{"formula": "ordered Hf0.5Ti0.5O2", "sg": "P-3m1", "xc": "DFT (PBE)", "volume [Å³/atom]": 27.4}
{"formula": "Sn8CuPd", "sg": "C222", "xc": "MACE-MPA-0 (machine-learned potential)", "volume [Å³/atom]": 24.6}
{"formula": "Sr2AsH", "sg": "P4/mmm", "xc": "DFT (PBE)", "volume [Å³/atom]": 26.7}
{"formula": "ordered CdS0.25Se0.75", "sg": "Pm", "xc": "PET-MAD-S 1.6+D3(BJ) (machine-learned potential)", "volume [Å³/atom]": 27.4}
{"formula": "ordered Ga0.5Al0.5Sb", "sg": "R3m", "xc": "vdW-DF-C09", "volume [Å³/atom]": 29.5}
{"formula": "Li5In3O4", "sg": "C2/m", "xc": "DFT (PBE)", "volume [Å³/atom]": 15.2}
{"formula": "wurtzite InP", "sg": "P63mc", "case": "at 1 GPa", "xc": "DFT (PBEsol)", "volume [Å³/atom]": 24.9, "experiment": "InP (F-43m) at ambient pressure: volume = 25.03 Å³/atom (diffraction)"}
{"formula": "HfGe2TaO8", "sg": "C222", "xc": "DFT (PBE)", "volume [Å³/atom]": 12.9}
{"formula": "ordered In0.75Al0.25Sb0.75As0.25", "sg": "Pm", "xc": "PET-OMat-S (machine-learned potential)", "volume [Å³/atom]": 33.0}
{"formula": "FeTlCs2F6", "sg": "Fm-3m", "xc": "PET-OMat-S (machine-learned potential)", "volume [Å³/atom]": 20.6}
{"formula": "ordered Al1.5In0.5BN3", "sg": "P1", "xc": "PET-MAD-S 1.6+D3(BJ) (machine-learned potential)", "volume [Å³/atom]": 9.2}
{"formula": "Au5As", "sg": "R32", "xc": "DFT (PBEsol)", "volume [Å³/atom]": 17.5}
{"formula": "AlNi6Pd", "sg": "P4/mmm", "case": "+0.8% (001) biaxial strain", "xc": "EAM (force field)", "volume [Å³/atom]": 12.1}
{"formula": "Ta2WGe2Si4", "sg": "C2", "xc": "DFT (PBE)", "volume [Å³/atom]": 14.9}
{"formula": "ordered Cd0.5Mg0.5Ga2O4", "sg": "F-43m", "case": "-1% (001) biaxial strain", "xc": "GFN1-xTB (tight binding)", "volume [Å³/atom]": 11.5}
{"formula": "ordered In0.6Ga0.4Sb", "sg": "R3m", "case": "-2% (0001) biaxial strain", "xc": "MACE-MPA-0 (machine-learned potential)", "volume [Å³/atom]": 32.7}
{"formula": "indium sulphide", "sg": "R-3m", "xc": "PBE+D3(BJ)", "volume [Å³/atom]": 22.1, "experiment": "In2S3 (R-3c): volume = 21.83 Å³/atom (diffraction)"}
{"formula": "zinc-blende ZnS", "sg": "F-43m", "xc": "PBE+D4", "volume [Å³/atom]": 19.6, "experiment": "volume = 19.09 Å³/atom (diffraction)"}
{"formula": "chalcopyrite AgGaS2", "sg": "I-42d", "case": "+2% biaxial strain in the (001) plane", "xc": "DFT (PBE)", "volume [Å³/atom]": 22.3, "experiment": "unstrained AgGaS2 (I-42d): volume = 21.15 Å³/atom (diffraction)"}
{"formula": "MnNa6O4", "sg": "P63mc", "xc": "PBE+U", "volume [Å³/atom]": 14.2}
{"formula": "ordered GeZr0.5Ti0.5O3", "sg": "P4/mmm", "case": "pressure: 4 GPa", "xc": "SevenNet-0 (machine-learned potential)", "volume [Å³/atom]": 12.8}
{"formula": "Al2GeSiO7", "sg": "Cm", "case": "-0.75% (001) biaxial strain", "xc": "rigid-ion Morse (force field)", "volume [Å³/atom]": 10.2}
{"formula": "Fe2LaP2", "sg": "I4/mmm", "case": "+0.8% (001) biaxial strain", "xc": "DFT (PBE)", "volume [Å³/atom]": 16.0}
{"formula": "NbZrPb2O6", "sg": "P4/mmm", "case": "uniaxial strain ∥ [110]: +1.5%", "xc": "DFT (PBEsol)", "volume [Å³/atom]": 13.8}